{"formula": "W3NbGeSi7", "sg": "I4mm", "xc": "PBEsol", "DOS near E_F (about ±0.4 eV) [states/eV per atom]": 0.231}
{"formula": "trigonal LaLiO2", "sg": "No. 156", "xc": "PBE", "heat of formation [eV atom⁻¹]": -2.72}
{"formula": "monoclinic gallia", "xc": "PBEsol", "heat of formation [eV atom⁻¹]": -1.97, "expt.": "formation enthalpy -1090 kJ/mol (monoclinic beta)"}
{"formula": "Hf6BiSb", "sg": "P-6m2", "xc": "RPBE", "heat of formation [eV atom⁻¹]": -0.05}